orthorhombic RbCu2TaTe4 (space group #40) by r2SCAN+rVV10 => volume per atom 31 Å3/atom
Hf3Os4Sn (space group Im-3m) by r2SCAN meta-GGA => volume per atom 17 Å3/atom
TiNbAl2 (space group I4/mmm) by r2SCAN meta-GGA => volume per atom 16 Å3/atom
orthorhombic CrCoB (space group #62) by GGA-PBEsol => volume per atom 9 Å3/atom
tetragonal Zr2SiAs3 (space group #115) by r2SCAN meta-GGA => volume per atom 19 Å3/atom
Al4SnSb2Te (space group I-4) by r2SCAN+rVV10 => volume per atom 30 Å3/atom
monoclinic WMo7Re (space group #12) by r2SCAN meta-GGA => volume per atom 16 Å3/atom
tetragonal Zr2Co3Sn2 (space group #115) by r2SCAN meta-GGA => volume per atom 17 Å3/atom
tetragonal TaNb2Sn (space group #129), non-spin-polarized by r2SCAN meta-GGA => volume per atom 19 Å3/atom
cubic Ce2Ho3Pa3O16 (space group #229) by HSE06 hybrid DFT => volume per atom 13 Å3/atom
orthorhombic Sc24GeTe11S24 (space group #47) by LAK => volume per atom 26 Å3/atom
tetragonal scheelite LuNbO4 by r2SCAN meta-GGA => volume per atom 12 Å3/atom
monoclinic Cs3Na2Ti8O18 (space group #8) by r2SCAN meta-GGA => volume per atom 15 Å3/atom
cubic Sr2Sb2O7 (space group #227) by HSEsol => volume per atom 13 Å3/atom
triclinic Y8CdMn7O24 (space group #2) by r2SCAN+U => volume per atom 12 Å3/atom
monoclinic LiTl11Pa4F32 (space group #8) by PBE0 => volume per atom 20 Å3/atom
SrSnGe (space group Pnma) by r2SCAN+rVV10 => volume per atom 30 Å3/atom
cubic Na3Cu3As2S6 (space group #217) by HSE06 hybrid DFT => volume per atom 29 Å3/atom
cubic Fe3Ge (space group #225) by r2SCAN meta-GGA => volume per atom 12 Å3/atom; vs observed: Fe3Ge (P63/mmc): volume = 12.21 Å³/atom (diffraction)
Cr4AlB5 (space group Cmcm) by r2SCAN meta-GGA => volume per atom 9 Å3/atom
hexagonal ScHfZr3C4Sb (space group #186) by r2SCAN meta-GGA => volume per atom 15 Å3/atom
orthorhombic RaBa3(PF6)8 (space group #38) by HSE06+D3 => volume per atom 15 Å3/atom
monoclinic GaAl2Se3 (space group #12) by r2SCAN+D4 => volume per atom 25 Å3/atom
Ba4CaLaFe6O16 (space group P4/mmm) by r2SCAN+U => volume per atom 13 Å3/atom
spinel CoO2 by r2SCAN+U => volume per atom 10 Å3/atom; vs observed: CoO2 (Cm): volume = 10.12 Å³/atom (diffraction)
tetragonal InPO4 (space group #141) by r2SCAN+rVV10 => volume per atom 11 Å3/atom; vs observed: InPO4 (Cmcm): volume = 11.75 Å³/atom (diffraction)
trigonal In19As14Te7 (space group #157) by r2SCAN+rVV10 => volume per atom 31 Å3/atom
hexagonal TcOs3 (space group #194) by r2SCAN meta-GGA => volume per atom 14 Å3/atom
tetragonal CsNiRhGe2 (space group #119) by r2SCAN meta-GGA => volume per atom 24 Å3/atom
tetragonal ScAu2 (space group #139) by r2SCAN meta-GGA => volume per atom 18 Å3/atom
bronze-phase TiO2 by HSE06 hybrid DFT => volume per atom 12 Å3/atom; vs observed: TiO2 (P42/mnm): volume = 10.41 Å³/atom (diffraction)
monoclinic K2Sr8Te9 (space group #10) by vdW-DF-cx => volume per atom 39 Å3/atom